r2SCAN+rVV10 predicts that CrAsS3 in No. 2 has a cell volume per atom of 19.9 A^3/atom. Boltzmann equation in r2SCAN+U predicts that trirutile-type Ta2NiO6 has a proportion of κ_lat due to intermode phonon tunnelling at 300 K (Boltzmann transport, r²SCAN+U) of 9.00 % and a mean relative phonon linewidth at 300 K (BTE, r2SCAN+U) of 3.00 %. r2SCANh gives VGa2O4 in No. 74 a computed smallest direct gap of 0.61 eV, a theoretical density of 5.85 g/cm³ and a formation energy ΔE_cp relative to the most competing phases of 54 meV atom⁻¹. r2SCAN predicts that ZnPd5P in No. 123 has a r2SCAN resistivity of a square wire of width 8 nm at 300 K, including any spin-orbit correction of 21.4 uOhm cm, an electron Drude lifetime τ_D at T = 300 K from r2SCAN, with spin–orbit correction if any of 18.5 fs, a ρ_ph(77 K) from Ziman's formula (r2SCAN, with any SOC correction) of 2.17 uOhm cm, a r2SCAN plasma energy including any spin-orbit correction of 4.66 eV, a r2SCAN phonon-limited temperature coefficient of resistivity α at 300 K with any correction for spin-orbit coupling of 0.359 % per K and a r2SCAN electrical resistivity anisotropy ratio (max/min, including any SOC correction) of 1.22. r2SCAN gives Sr6ScGaB6O18 in No. 148 a κ_L along the highest-κ direction at 300 K (r2SCAN, BTE) of 3.21 W m-1 K-1. PBEsol predicts that Nb5Ge4 in Pnma has a shear elastic modulus of 77 GPa and a Young's modulus of 203 GPa. Boltzmann equation in r2SCAN gives Na2HgGeO4 in I-4 a r2SCAN BTE coherent share of κ_lat at 300 K of 15.93 %, a r2SCAN anisotropy ratio (max/min) of the lattice thermal conductivity κ_L at 300 K of 1.42, a r2SCAN phonon thermal conductivity κ_ph in the direction of poorest heat conduction at 300 K of 1.27 W m-1 K-1, a r2SCAN average phonon linewidth-to-frequency ratio at 300 K of 4.4 % and a direction-averaged lattice contribution to the thermal conductivity at 300 K from Boltzmann transport theory at the r2SCAN level of 1.63 W m-1 K-1. optB86b-vdW predicts that MoNb3Se8 in No. 6 has a net magnetic moment μ of 0.00 μB per atom. r2SCAN+rVV10 predicts that CoTaTi2 in No. 225 has a current spin polarization P (majority minus minority) of -28 %, an rms group velocity of electrons at the Fermi energy of 3.41 10⁵ m/s, a lowest plasma frequency ω_p along any direction of 4.75 eV, a ρλ figure of merit of 8.0 10⁻¹⁶ Ω m², a resistivity × electron MFP, best axis of 8.0 10⁻¹⁶ Ω m² and a ρλ along the worst axis of 8.0 10⁻¹⁶ Ω m². r2SCAN predicts that CaGeO3 in No. 2 has a κ_ph,a (300 K, r2SCAN BTE) of 1.98 W m-1 K-1, a component of the lattice thermal conductivity tensor along b at 300 K (DFT-r2SCAN, BTE) of 2.12 W m-1 K-1, a κ_L along c at 300 K (r2SCAN-BTE) of 2.20 W m-1 K-1, a Λ_50 at 300 K (phonon BTE, r2SCAN) of 18.8 nm, a mean κ_lat at 300 K with no phonon–isotope scattering (r2SCAN phonon BTE) of 2.17 W m-1 K-1 and a r2SCAN BTE 4ph share of heat-carrying phonon scattering at T = 300 K of 11.9 %. r2SCANh predicts that MoTiN2 in No. 194 has a cell volume per atom of 9.7 A^3/atom. r2SCAN+rVV10 predicts that Pt2Y7Se2 in No. 44 has a bulk modulus of 72 GPa. r2SCAN+rVV10 predicts that TaZr4N4 in No. 87 has an intermediate principal plasma energy normalized to the largest of 1, a solar absorptance α_s (flat surface) of 38 %, a visible light transmittance of a film 10 nm thick of 22 %, a quasi-static Q_LSPR (−ε_1/ε_2) at 633 nm of 0.32, a reflectance at 633 nm of 66 % and an absolute reflectance anisotropy between polarizations at 633 nm of 21 points. r2SCAN predicts that Zn2Si3O8 in No. 212 has a formation enthalpy of -2.50 eV atom⁻¹. r2SCAN gives VTiN in No. 129 a cell volume per atom of 11.0 A^3/atom. r2SCAN+rVV10 predicts that Rh2NiSe4 in No. 12 has a largest atomic magnetic moment of 0.99 Bohr magnetons, a net magnetization of 0.00 T, an absolute value of the spin polarization at E_F of 0.00 % and a FM stabilisation energy against the most favourable competing order of -39 meV per magnetic atom. HSE06 gives NaS2 in I-42d a computed band gap E_g of 3.09 eV. r2SCAN, with independent particles predicts that eta-Sn4Au in No. 68 has a film k at 193 nm of 1.95 and a film RI at 193 nm of 0.59. r2SCAN+U predicts that pseudobrookite-type Ti2CoO5 has a phonon mean free path at 50% cumulative lattice thermal conductivity at 300 K (BTE, r2SCAN+U) of 56.6 nm, a four-phonon scattering fraction for heat-carrying modes at 300 K from the Boltzmann transport equation with r2SCAN+U of 8.1 % and a gain in phonon thermal conductivity at 300 K with a single isotope per element (r2SCAN with a Hubbard U) of 0.2 %. r2SCAN gives Os2Si3 in Pbcn a theoretical density of 11.01 g/cm³, a formation energy ΔE_cp relative to the most competing phases of -11 meV atom⁻¹ and a cohesion energy of 6.50 eV atom⁻¹. Measurements on it find a density of 11.15 g/cm³ (orthorhombic Ru2Ge3 type, X-ray density). the Boltzmann equation for a metal (on r2SCAN's electron-phonon coupling, with PBEsol's spin-orbit correction) predicts that Hf4KS8 in No. 166 has a r2SCAN electron mean free path at 300 K, including any spin-orbit correction of 4.4 nm, a resistivity due to phonon scattering at 300 K, calculated with the r2SCAN functional and any correction for spin-orbit interaction of 96.25 uOhm cm, a r2SCAN resistivity of a square wire of width 8 nm at 300 K, including any spin-orbit correction of 85.2 uOhm cm, an electron Drude lifetime τ_D at T = 300 K from r2SCAN, with spin–orbit correction if any of 11.1 fs, a r2SCAN electrical resistivity anisotropy ratio (max/min, including any SOC correction) of 67.71 and a ρ_ph(300 K) along the best-conducting direction (r2SCAN, SOC-corrected where applicable) of 64.64 uOhm cm. r2SCAN gives the (110) surface of YCu4Si2 in P42/mnm a surface energy per unit area of 1.60 J m⁻². derived from AMSET without the carriers' screening of phonons (r2SCAN's bands fitted to HSE06's, with spin-orbit coupling), and from the phonons' Boltzmann equation (r2SCAN+rVV10) predicts that BiAl2As in No. 122 has a p-type zT_max at 600 K with κ_lat extrapolated from 300 K of 0.173. r2SCAN gives YSc2O4 in Cmcm a cell volume per atom of 11.8 A^3/atom. Boltzmann equation in r2SCAN predicts that La2S3 in P21/m has a r2SCAN BTE coherent share of κ_lat at 300 K of 9.91 %, a ratio of κ_L in the most conductive direction to that in the least conductive at 300 K (Boltzmann transport, r²SCAN) of 1.81, a r2SCAN phonon thermal conductivity κ_ph in the direction of poorest heat conduction at 300 K of 1.63 W m-1 K-1, a r2SCAN BTE mode-averaged phonon linewidth normalized by frequency at 300 K of 2.22 % and a direction-averaged lattice contribution to the thermal conductivity at 300 K from Boltzmann transport theory at the r2SCAN level of 2.25 W m-1 K-1. Measurements on La2S3 (phase not stated) find a thermal conductivity of 2.3 W/(m K) (293 K). r2SCAN+U predicts that a (011)-oriented pseudobrookite TiFe2O5 surface has a surface energy per unit area of 0.91 J m⁻². r2SCAN+rVV10 predicts that Y3Si4 in No. 63 has a computed band gap E_g of 0.00 eV. r2SCAN predicts that InScF6 in No. 148 has a mean linear thermal expansion coefficient at 300 K within the full quasi-harmonic approximation (r2SCAN) of 41.0 ppm/°C, a proportion of the positive part of the thermal expansion coefficient α at 300 K cancelled by phonons with Grüneisen parameter γ < 0, from the r2SCAN functional of 12 %, a lowest linear thermal expansion coefficient in any direction at 300 K (r2SCAN) of -15.7 ppm/°C and a highest linear thermal expansivity over all directions at 300 K from r2SCAN of 66.1 ppm/°C. phonons at Γ and the response to a field (r2SCAN) predicts that CuCdAlTe3 in Cm has a low-frequency dielectric constant used as input to AMSET of 10.8 and an effective polar phonon energy of 23 meV. HSE06 predicts that Sn2La2O7 pyrochlore (temperature: 300, grain: 20) has a lattice part of the thermal conductivity parallel to c at 300 K (Boltzmann transport theory, HSE06 hybrid DFT) of 6.55 W m-1 K-1. r2SCAN gives β-Ca2SiO4 a proportion of the positive part of the thermal expansion coefficient α at 300 K cancelled by phonons with Grüneisen parameter γ < 0, from the r2SCAN functional of 0.00 %, a mean linear thermal expansion coefficient at 300 K within the full quasi-harmonic approximation (r2SCAN) of 13.0 ppm/°C and an abs(mean α_L(300–1000 K) − 5 × 10⁻⁶/K) by r²SCAN of 8.59 ppm/°C. When it is measured, the linear thermal expansion coefficient is 14.1 10⁻⁶/K (295 to 923 K, high-temperature powder X-ray diffraction at ambient pressure). r2SCAN+U gives NiCu2O3 in No. 59 a shear elastic modulus of 65 GPa and a Young's modulus of 166 GPa.